tetragonal Pt2Si was studied in PET-OMAD-S (machine-learned potential) (remark: doubtful; without LO-TO splitting), where its highest zone-center phonon equals 328 cm⁻¹.
the hafnium zirconium oxide HfZrO4 [Pc, monoclinic] ((010) biaxial strain, ε∥ = +2%, ε⊥ = 0) was studied in PBE, where its computed band gap equals 3.79 eV.
SnSiO4 [Pmn21] was studied in PBEsol, where its density equals 5.859 g/cm³, its mean distance to the nearest neighbour equals 1.861 Å, its lattice constant a equals 2.963 Å, its lattice constant b equals 9.105 Å, its lattice constant c equals 4.429 Å and its mean distance from the Si site to its 6 nearest neighbours equals 1.840 Å.
C14 Laves phase TiFe2 [P63/mmc, hexagonal] (+3.6% axial strain along [0001] at fixed cross-section) was studied in PBE (remark: doubtful), where its mean distance to the nearest neighbour equals 2.515 Å, its shortest distance from Fe to its first shell of neighbours equals 2.351 Å and its longest distance from Fe to its first shell of neighbours equals 2.444 Å.
the magnesium cadmium zinc oxide Mg3CdZn2O6 [Pm, monoclinic] was studied in mBJ (remark: doubtful), where its hole mass (harmonic mean over directions) equals 1.343 m_e.
Within r2SCAN, Na2MnGeO5 [P4/nmm, tetragonal] is found to have a largest spin moment on one atom of 2.730 μB.
Within rVV10, the vanadium tin sulfide VSnS4 [C2/m, monoclinic] is found to have a lattice constant a of 12.81 Å, a lattice constant b of 3.530 Å, a lattice constant c of 6.383 Å, a density of 3.947 g/cm³, a mean distance to the nearest neighbour of 2.443 Å and a β of the conventional cell of 119.7 °.
Within PBEsol, the titanium silicide TiSi [Cmmm, orthorhombic] ((010) biaxial strain, ε∥ = +1.6%, ε⊥ = 0) is found to have a density of states within about 0.2 eV of the Fermi level of 0.545 states/eV per atom, an energy relative to the unstrained cell of 7.868 meV/atom and a mean in-plane stress, positive in tension of 5.395 GPa.
the yttrium niobium oxide YNbO4 [P2/c, monoclinic] (relaxed from P2/c) was studied in PBEsol, where its volume equals 12.0 Å³ per atom. In the lab, YNbO4 (C2/c) shows a volume of 12.36 Å³/atom (diffraction).
the zirconium niobium nitride Zr2NbN3 [Immm, orthorhombic] was studied in PBEsol, where its volume equals 11.3 Å³ per atom.
Within r2SCAN, Mg2SSe [Cm, monoclinic] is found to have a density of 2.725 g/cm³, a mean distance to the nearest neighbour of 2.479 Å, a lattice constant a of 15.05 Å, a lattice constant b of 4.119 Å, a lattice constant c of 9.729 Å and a β of the conventional cell of 104.6 °.
Within PBEsol, rutile HfO2 is found to have a computed band gap of 3.83 eV. Experiment gives HfO2 (phase not stated) a band gap of 5.9 eV.
Within AM05, B2 CoGa [Pm-3m, cubic] (uniaxially strained by -2.4% along [110]) (remark: without LO-TO splitting) is found to have a highest zone-center phonon of 255 cm⁻¹.
the hafnium titanium tungsten silicide HfTiW2Si4 [Pmm2, orthorhombic] was studied in r²SCAN+rVV10, where its density of states within about 0.2 eV of the Fermi level equals 0.428 states/eV per atom.
15R-SiC (biaxial ε∥ = +2.4%, (0001) plane) was studied in Vashishta (force field), where its volume equals 10.6 Å³ per atom. When unstrained SiC (P3m1) is measured, the volume is 10.34 Å³/atom (diffraction).
B2 RuAl [Pm-3m] was studied in MACE-MPA-0 (machine-learned potential), where its longitudinal speed of sound in a polycrystal equals 6.707 km/s, its transverse speed of sound in a polycrystal equals 3.932 km/s and its elastic Debye temperature equals 543.3 K.
the indium gallium selenide In3GaSe4 [P3m1, trigonal] (biaxial ε∥ = +1%, (0001) plane) was studied in r²SCAN+D4, where its computed band gap equals 0.53 eV.
Within PBE, Y3Co6Sn5 [Immm] is found to have a largest spin moment on one atom of 1.370 μB.
the sodium mercury iodide Na2HgI4 [I-4, tetragonal] was studied in r2SCAN, where its volume equals 43.7 Å³ per atom.
Within r²SCAN+rVV10+SOC, a sheet of MoSe2 is found to have a computed smallest direct gap of 1.462 eV.
YAg2 intermetallic [P6/mmm, hexagonal] (constrained to the YGa2 lattice) was studied in r2SCAN (remark: without LO-TO splitting), where its highest zone-center phonon equals 307 cm⁻¹.
Nb4C3N [Pm-3m, cubic] was studied in PET-OMAD-S (machine-learned potential), where its volume equals 10.9 Å³ per atom.
Within PET-MAD-S 1.6 (machine-learned potential), the copper zinc gallium antimonide CuZnGaSb2 [Pmmm, orthorhombic] (remark: without LO-TO splitting) is found to have a highest zone-center phonon of 202 cm⁻¹.
Within HSE06, the lithium indium chloride LiInCl2 [P4/mmm, tetragonal] (constrained to the LiAgCl2 lattice) is found to have a computed band gap of 1.73 eV.
the yttrium scandium indium nitride YSc6InN8 [C2/m, monoclinic] was studied in LDA, where its formation energy equals -2.03 eV per atom.
the zinc selenide ZnSe was studied in r2SCAN, where its melting point equals 1602 K. When ZnSe (F-43m) is measured, the melting point is 1515 °C, or 1788 K (under about 9.8 MPa inert gas).
the yttrium aluminum nitride YAlN2 [P3m1, trigonal] was studied in PBE+D2, where its computed band gap equals 1.82 eV.
Within PBE, the molybdenum iron nickel carbide Mo6Fe4Ni2C [Fd-3m, cubic] is found to have a lattice constant a of 10.93 Å.
alpha-Na2MoO4 (uniaxially strained by +0.5% along [001]) was studied in rev-vdW-DF2, where its hole mass (harmonic mean over directions) equals 5.907 m_e.
Within PBEsol, CdTiPAs [R3m, rhombohedral] (biaxial ε∥ = -1%, (0001) plane) is found to have a volume of 24.0 Å³ per atom.
BaCaTi2O6 [Cm] was studied in WC (remark: doubtful: it includes the strain energy of another functional's geometry), where its formation energy equals -3.21 eV per atom.
A sheet of Hf2ZrS6 (+1% biaxial strain in its plane) was studied in HSE06@PBE, where its electron affinity equals 4.73 eV.